DFT results

- monoclinic Na2Zn2O3 (space group P21/c, #14), under biaxial strain of -1.2% in the (100) plane: DFT-r2SCAN volume 12.5 Å3/atom [measured: unstrained Na2Zn2O3 (P21/c): volume = 12.91 Å³/atom (diffraction)]
- trigonal ordered ZnS0.625Se0.375 (space group P3m1, #156): DFT-PBEsol E_form -0.75 eV per atom
- orthorhombic YTaO4 (yttrium tantalate) (space group Cmmm, #65): DFT-HSE06 calculated smallest direct gap 4.193 eV [measured: YTaO4 (C2/c): band gap = 5.0 eV (transmittance)]
- monoclinic RuCo5 (space group P2/m, #10), uniaxial strain ε = -1% along [010]: revPBE N(E) within ~0.2 eV of E_F 1.337 states/eV per atom, spin polarization ratio near the Fermi energy -47.52 %, maximum local spin moment 1.814 μ_B
- alpha-germanium telluride: DFT-PBEsol volume 26.0 Å3/atom [measured: GeTe (Fm-3m): volume = 27.16 Å³/atom (diffraction)]
- L12 MnNi3 (space group Pm-3m, #221), uniaxial strain ε = -1% along [111]: MACE-MPA-0 (machine-learned potential) volume 11.4 Å3/atom [measured: unstrained MnNi3 (Pm-3m): volume = 11.60 Å³/atom (diffraction)]
- tetragonal SrAl2PbO6 (space group I-42m, #121): DFT-HSE06 calculated band-gap energy 1.07 eV
- As (arsenic), 2D sheet, +2% in-plane uniaxial strain perpendicular to the shortest lattice vector: DFT-PBEsol length of lattice vector a 3.699 Å, b lattice parameter 4.452 Å, average nearest-neighbor distance ⟨d_NN⟩ 2.457 Å, thickness d from the bottommost to the topmost atom 2.396 Å, minimum first-shell distance around As 2.457 Å, longest As–neighbour distance in the first coordination sphere 2.501 Å
- tetragonal ordered Ta0.5Nb0.5Ru (space group P4/mmm, #123), under biaxial strain of +3% in the (100) plane: rSCAN (remark: doubtful) Fermi-surface average of v_F 3.939 10⁵ m/s
- NiAs-type MgTe (space group P63/mmc), +2% biaxial strain in the (10-10) plane: HSE06@PBE calculated band-gap energy 1.49 eV [measured: unstrained MgTe (zincblende, F-43m): band gap = 3.4 eV (direct, low temperature)]
- Rb (space group Im-3m): DFT (LDA) N(E) within ~0.2 eV of E_F 0.899 states/eV per atom, Fermi-surface average of v_F 7.230 10⁵ m/s
- rhombohedral SrSc2TiO6 (space group R32, #155): MACE-MPA-0 (machine-learned potential) volume 13.0 Å3/atom
- NbW3O8 (space group Cmmm), +3% uniaxial strain along [001]: DFT-PBEsol (remark: doubtful: the cells may differ in a second way, such as a distortion that only some of them made, so their differences needn't come from the stated change) length of lattice vector a 6.908 Å, b lattice parameter 6.953 Å, mass per unit volume 9.411 g/cm3, average nearest-neighbor distance ⟨d_NN⟩ 1.985 Å, minimum first-shell distance around O 1.956 Å, longest O–neighbour distance in the first coordination sphere 2.101 Å
- cristobalite-type aluminum phosphate (space group I-4, #82): PET-OMAD-S+D3(BJ) (machine-learned potential) volume 14.9 Å3/atom [measured: AlPO4 (P3221): volume = 12.88 Å³/atom (298 K, diffraction)]
- orthorhombic Ta3SbO10 (space group Amm2, #38): DFT-PBE mass per unit volume 5.568 g/cm3, average nearest-neighbor distance ⟨d_NN⟩ 1.890 Å, length of lattice vector a 7.160 Å, b lattice parameter 7.191 Å, c-axis lattice parameter 9.552 Å, average nearest-neighbor distance at the 5-coordinate Sb site 1.947 Å
- rhombohedral LaInSeTe (space group R3m, #160), cell parameters taken from LaInSTe: revTPSS calculated band-gap energy 0.21 eV
- 2H-copper aluminum oxide, biaxially strained by -3.6% in the (0001) plane, cell otherwise fixed: PET-OMat-S (machine-learned potential) (remark: without LO-TO splitting) maximum zone-center phonon frequency (no LO-TO splitting) 861 cm^-1 [measured: unstrained CuAlO2 (delafossite 3R, R-3m): highest zone-centre phonon = 773 cm⁻¹ (powder, 300 K, Raman spectroscopy)]
- trigonal CoNiCu2 (space group P3m1, #156), biaxially strained by -3% in the (0001) plane, cell otherwise fixed: DFT-PBE net spin moment 0.52 Bohr magnetons per atom
- Pb2HfTiO6 (space group P4mm): TPSS hole conductivity effective mass (directional harmonic mean) 0.508 m_e
- Ba3HfO5 (space group I4/mcm): SevenNet-l3i5 (machine-learned potential) elastic stiffness constant C44 33.36 GPa, ν_H 0.284, polycrystalline longitudinal sound velocity 3.877 km/s, speed of sound (shear waves, polycrystal) 2.129 km/s, Debye temperature from elastic wave velocities 262.6 K
- nitratine (sodium nitrate), uniaxial strain ε = -1% along [11-20]: DFT-r2SCAN calculated smallest direct gap 3.855 eV
- tetragonal ordered Ta0.5Nb0.5Ru3 (space group P4/mmm, #123): PET-OMAD-S (machine-learned potential) (remark: without LO-TO splitting) maximum zone-center phonon frequency (no LO-TO splitting) 217 cm^-1
- hexagonal HfMoN2 (space group P-6m2, #187): DFT-PBE N(E) within ~0.2 eV of E_F 0.443 states/eV per atom, Fermi-surface average of v_F 4.558 10⁵ m/s
- trigonal SnGeSi (space group P3m1, #156), uniaxial strain ε = +2.4% along [0001]: DFT-r2SCAN volume 26.1 Å3/atom
- SiC (space group P63mc), +0.8% biaxial strain in the (0001) plane: HSE06@PBE calculated smallest direct gap 4.122 eV [measured: unstrained SiC (3C, F-43m): smallest direct gap = 6.0 eV (298 K)]
- FeCo9 (space group Amm2), -2% uniaxial strain along [010]: PET-OMat-S (machine-learned potential) E_strain 3.499 meV/atom, tension-positive uniaxial stress -5.347 GPa
- rhombohedral Na2TaNbO6 (space group R-3, #148): SevenNet-0 (machine-learned potential) elastic stiffness constant C11 230.9 GPa, elastic stiffness constant C12 79.43 GPa, elastic stiffness constant C13 83.77 GPa, elastic stiffness constant C33 222.9 GPa, elastic stiffness constant C44 -7.59 GPa
- orthorhombic RuWCN (space group Pmm2, #25): DFT-PBEsol volume 10.0 Å3/atom
- tetragonal ordered Zr0.5Ti0.5N (space group P4/mmm, #123): DFT-r2SCAN E_form -1.87 eV per atom
- MgZnS2 (space group P-4m2): DFT-PBEsol volume 20.8 Å3/atom
- zinc-blende gallium phosphide (space group F-43m, #216): PET-OMat-S (machine-learned potential) (remark: without LO-TO splitting) maximum zone-center phonon frequency (no LO-TO splitting) 345 cm^-1 [measured: highest zone-centre phonon = 364.8 cm⁻¹ (far-infrared ellipsometry)]
- monoclinic HfSe2 (hafnium diselenide) (space group P21/c, #14): PBE+D3(BJ) bulk modulus 63 GPa